Simulation summary

| Formula | Symmetry | Case | Functional | Remark | Result | experimental value |
|---|---|---|---|---|---|---|
| CsK₂Br₃ | P3̄m1 | neutral V_Cs, 24-site supercell | MVS | - | net spin moment of the cell 1.003 μB; largest spin moment on one atom 0.084 μB | - |
| CuSiO₃ | Pmma | Ag_Cu, 1/8 substitution | r2SCAN+rVV10 | not the ground state | lattice constant b 2.851 Å; lattice constant c 4.623 Å; mean distance from the doped site to its 4 nearest neighbours 2.070 Å; change in volume per atom 1.772 % | - |
| BaRuO₄ | P2₁/c | S_O (site 4 of 4), 1/16 substitution | DFT-HSE06 | - | substitution energy 1.8 eV | - |
| Zr₄CuNi | I422 | - | DFT-PBEsol | - | density of states within about 0.4 eV of the Fermi level 1.144 states/eV per atom | - |
| YbZnPb | - | slab cut parallel to the (101̄0) plane, thickness ~8 Å, Cd replacing the outermost Zn atoms | HSE12 | doubtful | density of states within about 0.2 eV of the Fermi level 0.453 states/eV per atom | - |
| CaMgBi | - | slab cut parallel to the (100) plane, with a thickness of about 9 Å, orientation given in the ordered crystal's own axes | DFT (LDA) | - | work function 3.8 eV | - |
| SnSi3 | P-4m2 | neutral Si vacancy (next to 4 Si), 32-atom cell, Si-rich | DFT-PBEsol | doubtful | formation energy 3.0 eV | - |
| cation-ordered rock-salt Li₃NbO₄ | - | Ga_Nb, 1/4 substitution | TASK | - | net spin moment of the cell 2.001 μB; largest spin moment on one atom 0.556 μB | - |
| (110)-oriented Ca₂Ti₂SnO₈ surface | C2/m | slab thickness = 10.5 Å | TASK | - | electron affinity 2.2 eV | - |
| InN | P4₂/mnm | - | PET-MAD-S 1.6 (machine-learned potential) | - | volume 16 Å³ per atom | InN (P63mc): volume = 15.39 Å³/atom (diffraction) |
| Mn₃Ga₂Al₂ | - | slab cut parallel to the (100) plane, approximately 8 Å thick, indexed in the ordered unit cell, with Sn on the outermost Al sites | DFT-r2SCAN | - | net magnetic moment 1.3 μB per atom | - |
| (101)-oriented Rb₂TeCl₂Br₄ surface | I4/m | slab thickness = 18.3 Å | r2SCAN+D4 | - | electron affinity 3.7 eV | - |
| (010)-oriented Ca₂PtAu surface | Amm2 | slab thickness = 5.8 Å | PET-OMat-S (machine-learned potential) | - | surface energy 0.8 J/m² | - |
| TiZr2TaSe8 | P2/m | - | r2SCAN+D3(BJ) | - | volume 24 Å³ per atom | - |
| V2Fe4Ni5Pt | I4mm | - | SevenNet-0 (machine-learned potential) | - | volume 12 Å³ per atom | - |
| (010)-oriented In₃AsSb₂ surface | C2/m | slab thickness = 8.9 Å | optB88-vdW | - | density of states within about 0.2 eV of the Fermi level 0.479 states/eV per atom | - |